| Crystal | Symmetry | System | Method | Remark | Result | expt. |
|---|---|---|---|---|---|---|
| AlNi5As | P4/mmm | - | SevenNet-l3i5 (machine-learned potential) | without LO-TO splitting | highest phonon wavenumber at q = 0 (without LO–TO splitting) 316 cm^-1 | - |
| BaSrNI | P-6m2 | - | PET-OMat-S (machine-learned potential) | without LO-TO splitting | highest phonon wavenumber at q = 0 (without LO–TO splitting) 376 cm^-1 | - |
| Bi3CaSr | C2/c | - | HSE06 | - | enthalpy of formation -0.7 eV per atom | - |
| Zn3PbSe2Te2 | Cm | - | HSE06 | - | ⟨dNN⟩ (Pb site, 4-fold coordination) 2.945 Å | - |
| CsHS | P21/m | +1% biaxial strain in the (010) plane | PBEsol | - | εs 12 | - |
| AlNaRbCsH6 | F-43m | (001) plane strained biaxially by +0.5% | PET-MAD-S 1.6 (machine-learned potential) | - | volume 15 Å^3/atom | - |
| NiLaCa2Sr | P4/mmm | (100) plane strained biaxially by -1.5% | PBEsol | - | DOS near EF (about ±0.2 eV) 0.790 states/eV per atom; strain-induced change in total energy 3.236 meV atom⁻¹; average in-plane stress (σxx + σyy)/2 (tensile > 0) -1.053 GPa | - |
| LaCaNaBr6 | P3 | (11-20) plane strained biaxially by -1.5% | r2SCAN | - | volume 28 Å^3/atom | - |
| Ca6Se3S2 | C2/m | - | r²SCAN+D4 | - | volume 27 Å^3/atom | - |
| Cd2YSbO6 | R3 | applied [0001]–[11-20] shear of +0.75% | r2SCAN | - | lowest ω_opt(Γ) (< 0 if imaginary) 89.38 cm^-1 | - |
| PtNiCuAl3 | P3m1 | +2.4% uniaxial strain along [1-100] | PBEsol | - | volume 13 Å^3/atom | - |
| InBAl3N5 | R3m | - | PBEsol | without LO-TO splitting | highest phonon wavenumber at q = 0 (without LO–TO splitting) 1104 cm^-1 | - |
| AuPd3In2 | Amm2 | - | HSE06 | - | enthalpy of formation -0.6 eV per atom | - |
| triclinic CuWO4 | P-1 | - | r2SCAN | not the ground state; doubtful: two programs disagree under PBEsol | net magnetic moment μ 0.2 μB per atom | - |
| kesterite CZTS | - | - | r2SCAN | - | lowest ω_opt(Γ) (< 0 if imaginary) 77.14 cm^-1; average κL at room temperature 9.545 W m⁻¹ K⁻¹; phonon thermal conductivity perpendicular to the c-axis at room temperature 9.434 W m⁻¹ K⁻¹; lattice thermal conductivity κL along c at room temperature 9.767 W m⁻¹ K⁻¹; direction-averaged lattice contribution to the thermal conductivity at room temperature with every element isotopically pure 9.652 W m⁻¹ K⁻¹ | thermal conductivity 5.1 W/(m K) (single crystal, 295 K, 3-omega method) |
| Au2Pd2In | C2/m | on the lattice of Au2Cu2In | optB88-vdW | - | DOS near EF (about ±0.2 eV) 0.350 states/eV per atom | - |